Simulation summary

r²SCAN+rVV10 gives BeGa2Br4 [P21] a volume of 27.6 Å³ per atom.

r²SCAN gives Rb2ZrO3 [Cmce] a density of 3.88 g/cm³, an energy above competing phases of 91 meV/atom and a cohesive energy of 5.19 eV/atom.

r²SCAN+rVV10 predicts that AlInMgO4 [Imma] has a formation energy of -2.72 eV per atom.

r²SCAN (on a learned potential's structures, which DFT didn't relax again where its forces were small, with any size correction from that potential's own relaxations) gives cubic antiperovskite lithium oxychloride (ion: Li, by: vacancy, directions: 3) a migration barrier for Li by vacancies in all three directions of 0.34 eV.

r²SCAN+rVV10 gives zirconium silicon telluride [I4/mmm] a density of 5.96 g/cm³, an energy above competing phases of 67 meV/atom, a cohesive energy of 5.28 eV/atom and a states at Fermi level of 0.11 per eV per atom. Experiment gives ZrSiTe (tetragonal, P4/nmm) a density of 6.309 g/cm³ (X-ray density from lattice parameters).

r²SCAN+rVV10 predicts that the (110) surface of PdPb2 [I4/mcm] has a surface energy of 0.68 J/m².

r²SCAN predicts that Be2Sc [P6/mmm] has a formation energy of -0.05 eV per atom.

GGA-PBE gives Au7Pt3Ba8Cs2 [Amm2] a volume of 34.6 Å³ per atom.

r²SCAN gives Sr2H3I [P-3m1] a formation energy of -1.01 eV per atom.

r²SCAN+D4 predicts that germanium telluride [R-3m] has a formation energy of -0.06 eV per atom. In the lab, GeTe (R3m) shows a formation enthalpy of -49.6 kJ/mol (at 298 K).

r²SCAN predicts that the (211) bcc tantalum surface has a work function of 3.94 eV. As measured, it has a work function of 4.352 eV (bcc, single crystal, (211) face).

r²SCAN+rVV10 predicts that Sc5Li4Po6Te4 [P-3m1] has a formation energy of -1.16 eV per atom.

PBE gives V Σ5(310) with B a segregation energy of -2.77 eV per solute, an embrittling potency of -1.52 eV per solute, a segregation energy of the least bound solute of -2.77 eV and a boundary expansion of 0.343 Å.

r²SCAN predicts that Ga2Pd6Pr3 [Im-3m] has an energy above competing phases of 28 meV/atom and a states at Fermi level of 0.67 per eV per atom.

PBE (216 sites) gives the negatively charged NV center with a back carbon atom in cubic SiC strained by (−1.4%, +0.6%, −1%) a zero-field splitting D of 1032 MHz, a rhombic splitting E of 194 MHz, a contact coupling a of ¹³C at C1 of 55.0 MHz and a dipolar coupling b of ¹³C at C1 of 28.4 MHz.

PBEsol predicts that GaN: GaN with 1 O and 3 H added, and 1 Ga and 1 N removed, in charge state +1, structure 96ff25 has an energy from the start of -1.77 eV.